First-principles data

gamma-GaSe (space group R3m); HSE06+D3; heat of formation: -0.67 eV/atom; vs lab value: GaSe (phase not stated): formation enthalpy = -146.4 kJ/mol (298 K)
TiP-type HfP (space group P63/mmc); r2SCAN; r2SCAN-calculated λ × mean-squared phonon energy: 149 meV²; α²F-weighted log-average phonon energy from r2SCAN: 16.3 meV
Ag₂GeS₄Sr (space group I4̄2m); HSE06; theoretical E_gap: 1.38 eV; vs lab value: band gap = 1.73 eV (tetragonal Ag2BaGeS4 type, powder, diffuse reflectance)
Hf2CN (space group R-3m), pair: C N; a learned potential; lowest energy to swap two atoms with a machine-learned force field (MLFF-optimized cells, not reoptimized by DFT): 0.03 eV; lowest alternative site-ordering energy with the crystal as zero, by MLIP on cells optimised with the MLIP and not DFT (smallest cells, or any cell when clearly below zero): -8 meV/atom
cochromite (cobalt chromite), temperature: 300, mass of: Cr, mass: 27.0; Boltzmann equation in r2SCAN, with Cr's mass set to 27 (remark: without scattering by spins); Tr(κph)/3 at T = 300 K from the phonon Boltzmann equation at the r2SCAN level, with one atomic species assigned a different mass: 47.47 W/(m K); r2SCAN Boltzmann-transport lattice thermal conductivity κl along the best-conducting direction at 300 K after mass substitution on one element: 47.47 W/(m K); r2SCAN BTE phonon thermal conductivity κph in the direction of poorest heat conduction at 300 K, with one element assigned a different mass: 47.47 W/(m K); κ_lat anisotropy ratio (max/min) at 300 K from the r2SCAN phonon BTE with mass substitution on a single element: 1.00; mean phonon thermal conductivity of the isotopically pure crystal at 300 K from the Boltzmann transport equation in r2SCAN, with the mass of one element altered: 47.67 W/(m K); lattice thermal conductivity along the a axis at 300 K from the Boltzmann transport equation in r2SCAN with the atomic mass of one element changed: 47.47 W/(m K)
C₂HfNb (space group R3̄m); r2SCAN; G-modulus: 208 GPa; Young's modulus: 500 GPa
NiIrSi (space group Pnma), (210) surface, no spin; r2SCAN; surface formation energy: 1.87 J m-2
zinc arsenate (Zn₃(AsO₄)₂) (space group P2₁/c); r2SCAN+rVV10; crystal density: 5.00 g cm⁻³; energy relative to the most stable decomposition products: -8 meV/atom; cohesive energy of the solid: 4.18 eV/atom; vs lab value: Zn3(AsO4)2 (phase not stated): density = 4.913 g/cm³ (288 K)
K2NiF4-type AlCaNdO₄ (space group I4mm); HSE06 (remark: 4f moments left out); net magnetization: 0.00 μB/atom
In₂S₆Zn₃ (112̄0) surface (space group R3); r2SCAN+rVV10; surface formation energy: 0.66 J m-2
La2RuAu (space group Amm2); r2SCAN; bulk modulus B0: 65 GPa
CdCs₂SnTe₄ (space group I4̄2m); r2SCAN; G-modulus: 9 GPa; Young's modulus: 23 GPa
double perovskite La₂MgO₆Zr; Boltzmann equation in r2SCAN+U; coherence fraction κC/κL at 300 K (r2SCAN+U, BTE): 12.36 %; r2SCAN+U Boltzmann-transport phonon thermal conductivity anisotropy factor (highest/lowest direction) at T = 300 K: 1.28; lattice thermal conductivity along the least conductive direction at 300 K (BTE, r2SCAN+U): 3.18 W/(m K); mean relative phonon linewidth at 300 K (BTE, r2SCAN+U): 2.95 %; average lattice thermal conductivity at 300 K from the Boltzmann transport equation with r2SCAN+U: 3.64 W/(m K); orientationally averaged lattice contribution to the thermal conductivity for a crystallite size of 20 nm at 300 K (DFT+U, r2SCAN functional): 1.63 W/(m K)
Al₄GeO₈ (space group C2/m); PBE0; theoretical E_gap: 6.75 eV
F₆ORa₄ (2 0 1) surface (space group P4₂/nmc); r2SCAN; surface formation energy: 0.33 J m-2
Hg2Cd2TeSe3 (space group C2), (101) surface; r2SCAN+rVV10; surface formation energy: 0.36 J m-2
zirconium germanate (ZrGeO₄) (space group I4₁/a); r2SCAN; smallest principal value of the conduction-band effective mass tensor: 0.91 m0; electron effective mass in the heaviest direction: 3.67 m0; vertical energy gap from the conduction band edge to the next band up: 0.51 eV; smallest vertical gap to the next band up among states near the conduction band edge: 0.35 eV; energy separation between the CBM and the opposite-spin conduction band edge: 0.00 eV; effective hole mass mh* along the direction of smallest mass: 2.29 m0
cobalt digermanide (CoGe₂) (space group Fm3̄m), (1 1 1) slab, NSP calculation; r2SCAN; surface formation energy: 0.99 J m-2
CoGa₂Zr₆ (space group P6̄2m); r2SCAN (remark: the magnetic order is undecided); net magnetization: 0.14 μB/atom
O₂₆Si₄Sr₃Ta₆ (space group P6̄2m), temperature: 300; HSE06; lattice thermal conductivity along the most conductive direction at 300 K from the Boltzmann transport equation with HSE06: 2.07 W/(m K); Tr(κL)/3 of the isotope-pure crystal at 300 K from the phonon Boltzmann equation with HSE06: 1.42 W/(m K); Γ_4ph/Γ_total of heat-carrying modes (300 K, BTE, HSE06): 17.0 %; cutoff MFP giving half of the total lattice thermal conductivity at 300 K by the BTE with the HSE06 hybrid functional: 1.2 nm; aa component of the lattice thermal conductivity tensor at 300 K (phonon Boltzmann equation, DFT-HSE06): 1.05 W/(m K); phononic thermal conductivity κph parallel to the crystallographic b axis at 300 K from the BTE at the HSE06 level: 1.05 W/(m K)
GeO₈Zr₃ (space group I4̄2m); HSE06; net magnetization: 0.00 μB/atom
zinc azide (Zn(N₃)₂) (space group C2); r2SCAN+rVV10; G-modulus: 8 GPa; Young's modulus: 21 GPa
Sc3SnN2 (space group P63/mmc); the Boltzmann equation for a metal (on r2SCAN's electron-phonon coupling, with PBEsol's spin-orbit correction); conduction-electron mean free path at 300 K calculated with r2SCAN plus any correction for spin-orbit interaction: 15.6 nm; ρph(300 K): 15.01 μΩ cm; line resistivity at 8 nm linewidth and 300 K (square cross-section, r2SCAN with any spin-orbit coupling correction): 24.3 μΩ cm; Drude relaxation time at 300 K (r2SCAN, with any spin-orbit correction): 24.8 fs; resistivity along the most resistive direction divided by that along the least resistive (r²SCAN, any spin-orbit correction included): 6.83; minimum over directions of the phonon-limited resistivity ρ at 300 K (r2SCAN, with SOC correction if any): 10.74 μΩ cm
zinc-blende BePo (space group F-43m); r2SCAN; electron density-of-states effective mass: 0.94 m0; density of states effective mass of holes mdh: 1.23 m0; smallest vertical gap to the next band up among states near the conduction band edge: 0.85 eV; smallest principal value of the conduction-band effective mass tensor: 0.37 m0; electron effective mass in the heaviest direction: 0.37 m0; energy separation between the CBM and the opposite-spin conduction band edge: 0.00 eV